Calculations on BaCaSi in Pnma with LAK yield a computed lowest direct bandgap of 0.60 eV and a computed band-gap energy (incl. SOC) of 0.60 eV. Calculations on hexagonal CrS (100) in P6$_3$/mmc with r²SCAN yield an E$_{vac}$ − E$_F$ of 4.62 eV. With PBEsol, we obtain for B2 PdBe in Pm-3m a modulus of rigidity of 33.4 GPa and a modulus of elasticity of 95 GPa. With r2SCAN+rVV10, we obtain for triclinic AgCu$_2$SbO$_4$ in P$\bar{1}$ (remark: the magnetic order is undecided) a net magnetization of 0.12 Bohr magnetons per atom. With r²SCAN, we obtain for monoclinic YCr$_2$ZrO$_6$ (100) in P2$_1$ an ionization energy of 3.51 eV. With r²SCAN, we obtain for InSi3N5 in P21 a mean atomic volume of 11.6 Å3/atom. Calculations on monoclinic BaCu$_3$SbO$_5$ in P2/m with r²SCAN yield a net magnetization of 0.00 Bohr magnetons per atom. Calculations on monoclinic Ga$_2$Al$_3$O$_8$ in C2/m with r²SCAN yield a D$_{calc}$ of 4.57 g/cm³, a formation energy ΔE$_{cp}$ relative to the most competing phases of 93 meV per atom, a cohesive energy per atom of 5.62 eV atom⁻¹ and an electronic density of states at the Fermi level N(E$_F$) of 0.25 per eV per atom. With r2SCAN+rVV10, we obtain for tetragonal LiBiO$_2$ in P4mm a mean atomic volume of 14.0 Å3/atom. As measured, LiBiO2 (Ibam) has a volume of 14.51 Å³/atom (diffraction). With r²SCAN, we obtain for triclinic Li$_7$Nb$_2$O$_8$ in P$\bar{1}$ a D$_{calc}$ of 3.63 g/cm³ and a cohesive energy per atom of 5.20 eV atom⁻¹. Calculations on orthorhombic MnFe$_3$B$_2$ in Amm2 with r²SCAN yield a mean atomic volume of 9.4 Å3/atom. Calculations on monoclinic Sc$_3$NbFe$_6$Al$_2$ in Cm with PBEsol (remark: the magnetic order is undecided) yield a net magnetization of 0.47 Bohr magnetons per atom.